| crystal | space group | case | theory | mean atomic volume [Å³/atom] | lab value |
|---|---|---|---|---|---|
| ordered In0.5Al0.5As | #31 | - | PBEsol | 25.3 | - |
| RuRhCo2 | #8 | - | PBE | 12.4 | - |
| LiSi2 | #140 | - | r2SCAN | 14.0 | - |
| RuRhAl2 | #123 | +2% uniaxial strain along [110] | MACE-MPA-0 (machine-learned potential) | 13.7 | - |
| ordered GaP0.8As0.2 | #160 | at 0.5 GPa | GFN1-xTB (tight binding) | 22.6 | - |
| CaMgNF | I-4m2 | - | PBE | 13.7 | - |
| ordered W0.25Mo0.75N | #12 | +1.2% biaxial strain in the (100) plane | PET-MAD-S 1.6 (machine-learned potential) | 10.1 | - |
| 1T-HfS2 | P-3m1 | - | LDA | 20.7 | - |
| ordered Ge0.25Si0.75 | #44 | +1% biaxial strain in the (010) plane | Tersoff (force field) | 21.0 | - |
| ordered Sn0.25Ge0.5Si0.25O2 | #47 | - | rigid-ion Morse (force field) | 9.8 | - |
| Al2GaP3 | P3m1 | - | PBE | 20.9 | - |
| Nb2S5 | #59 | - | LDA | 24.5 | - |
| indium monophosphide (InP) | - | -4.5% biaxial strain in the (001) plane | PBE | 25.2 | unstrained InP (F-43m): volume = 25.03 Å³/atom (diffraction) |
| CaCu3Ti4O12 | Im-3 | -1.5% biaxial strain in the (111) plane | PET-OMat-S (machine-learned potential) | 10.2 | unstrained CaCu3Ti4O12 (Im-3): volume = 10.09 Å³/atom (diffraction) |
| cubic perovskite SrNbO3 | - | - | PET-MAD-S 1.6 (machine-learned potential) | 13.2 | SrNbO3 (Pnma): volume = 13.07 Å³/atom (diffraction) |
| ordered Cd2Sn0.5Si0.5O4 | #82 | -0.75% uniaxial strain along [001] | PBE | 15.1 | - |
| PtNi2Sn | #225 | - | revPBE | 14.7 | - |
| ordered W0.5Mo0.5O3 | #25 | -1% biaxial strain in the (010) plane | PET-OMat-S (machine-learned potential) | 14.1 | - |
| Ga6AlP3As4 | R3m | -1% biaxial strain in the (0001) plane | PBEsol | 21.2 | - |
| Ti8CN3 | #10 | +4.5% uniaxial strain along [010] | r2SCAN | 12.8 | - |
| Ge2As2Te5 | P-3m1 | +2% uniaxial strain along [11-20] | rev-vdW-DF2 | 27.8 | - |
| cubic perovskite potassium bismuthate | - | - | PW91 | 15.6 | - |
| titanium(IV) oxide-II | #60 | -0.8% uniaxial strain along [001] | GFN1-xTB (tight binding) | 9.1 | unstrained TiO2 (P42/mnm): volume = 10.41 Å³/atom (diffraction) |
| ordered Ga0.5Al0.5P | #156 | at 1 GPa | PET-OMat-S (machine-learned potential) | 20.6 | - |